How well do first-principles methods describe KBaFeO3 (Cmce)?

Volume: calculated: PBE+U 18.52 Å³/atom; r2SCAN+U 17.92 Å³/atom | measured: 17.81 Å³/atom (diffraction)